{"compound": "tetragonal Mg3ZnN2O", "space_group": "P4/mmm, no. 123", "method": "DFT (r2SCAN)", "V/N [Å³/atom]": 11.1}
{"compound": "Mo3S4Te2", "space_group": "P-3m1", "method": "r2SCAN+rVV10", "V/N [Å³/atom]": 20.3}
{"compound": "monoclinic MgGeAl2In2S8", "space_group": "Cm, no. 8", "method": "DFT (r2SCAN)", "theoretical direct gap Eg,dir [eV]": 1.638}
{"compound": "orthorhombic HfNi3", "space_group": "Pmmn, no. 59", "method": "AM05", "theoretical Eg [eV]": 0.00}
{"compound": "Mg2NCl", "space_group": "R-3m", "method": "DFT (LDA)", "electron effective mass m* [mₑ]": 0.24}
{"compound": "orthorhombic CaPdAu", "space_group": "Imma, no. 74", "method": "vdW-DF3-opt1", "average DOS within approximately ±0.2 eV of the Fermi level [states/eV per atom]": 0.306}
{"compound": "NiPdSi2", "space_group": "Pmc21", "method": "MACE-MPA-0 (machine-learned potential)", "V/N [Å³/atom]": 13.4}
{"compound": "HfZr2TiTe8", "space_group": "P2/m", "system": "at 8 GPa", "method": "r2SCAN+D3(BJ)", "unit-cell edge length a [Å]": 6.482, "unit cell dimension b [Å]": 3.733, "lattice constant c [Å]": 12.47, "density [g/cm³]": 7.869, "avg. NN distance rNN [Å]": 2.783, "min. Hf–1NN distance [Å]": 2.791}
{"compound": "tetragonal Sc2OsNi", "space_group": "P4/mmm, no. 123", "method": "PET-OMat-S (machine-learned potential)", "V/N [Å³/atom]": 16.4}
{"compound": "rhombohedral CsNa2Sb", "space_group": "R-3m, no. 166", "method": "rMGGAC", "theoretical direct gap Eg,dir [eV]": 1.369}
{"compound": "tetragonal NaBe4As3", "space_group": "P4/mmm, no. 123", "method": "DFT (PBEsol)", "density [g/cm³]": 3.663, "avg. NN distance rNN [Å]": 2.389, "unit-cell edge length a [Å]": 3.703, "lattice constant c [Å]": 9.384, "average distance from the Na site to its 20 nearest neighbors [Å]": 3.532}
{"compound": "tetragonal HfIrFeB2", "space_group": "I-4m2, no. 119", "method": "hybrid DFT (HSE06)", "heat of formation [eV atom⁻¹]": -0.39}
{"compound": "hexagonal BaFe4O7", "space_group": "P63/m, no. 176", "system": "under uniaxial strain of +2.25% in the [1-100] direction, other dimensions fixed", "method": "DFT (PBEsol)", "remark": "not the ground state", "average DOS within approximately ±0.4 eV of the Fermi level [states/eV per atom]": 0.705, "spin polarization ratio near the Fermi energy [%]": -62.23, "maximum site-projected spin moment [μ_B]": 3.404}
{"compound": "orthorhombic Ti2S2TeSe", "space_group": "Pmc21, no. 26", "method": "MACE-MPA-0 (machine-learned potential)", "remark": "doubtful: it includes the strain energy of another functional's geometry", "heat of formation [eV atom⁻¹]": -1.10}
{"compound": "rhombohedral GaAl4N2As3", "space_group": "R3m, no. 160", "method": "DFT (PBEsol)", "average DOS within approximately ±0.2 eV of the Fermi level [states/eV per atom]": 0.077}
{"compound": "trigonal SiBi4Te7", "space_group": "P-3m1, no. 164", "system": "+1.5% biaxial strain in (0001), no Poisson relaxation", "method": "rev-vdW-DF2", "theoretical direct gap Eg,dir [eV]": 0.368}
{"compound": "trigonal Cd2PbSe2Te", "space_group": "P3m1, no. 156", "method": "DFT (r2SCAN)", "lowest photon energy hν with α ≥ 10 μm⁻¹ [eV]": 1.948, "optical reflectance for 589 nm light [%]": 29.43, "n(589 nm)": 3.216, "589 nm extinction coefficient": 0.673, "n(193 nm)": 1.635, "193 nm extinction coefficient": 1.490}
{"compound": "Zr5C4O", "space_group": "R-3m", "method": "SevenNet-l3i5 (machine-learned potential)", "V/N [Å³/atom]": 13.1}
{"compound": "monoclinic C2H4N2S2", "space_group": "P21/c, no. 14", "system": "under an applied pressure of 3 GPa", "method": "r2SCAN+D3(BJ)", "lowest optical-branch frequency at the BZ center (negative for an imaginary mode) [cm-1]": 85.71}
{"compound": "cubic MgAu2Al", "space_group": "Fm-3m, no. 225", "method": "PET-OMat-S (machine-learned potential)", "heat of formation [eV atom⁻¹]": -0.50}
{"compound": "PdSnS", "space_group": "Pca21", "method": "BEEF-vdW", "theoretical Eg [eV]": 0.00}
{"compound": "kesterite Cu2ZnGeS4", "space_group": "I-4", "system": "-3% uniaxial strain along [110], other dimensions held", "method": "hybrid DFT (HSE06)", "theoretical direct gap Eg,dir [eV]": 2.064, "median energy of optical excitations [eV]": 6.495, "experiment": "unstrained Cu2ZnGeS4 (I-4): band gap 2.11 eV (10 K, optical transmission)"}
{"compound": "monoclinic AgCd2GaSe4", "space_group": "Pm, no. 6", "method": "DFT (r2SCAN)", "V/N [Å³/atom]": 27.3}
{"compound": "hexagonal H4NiNBr3", "space_group": "P63, no. 173", "method": "LAK", "maximum site-projected spin moment [μ_B]": 1.561}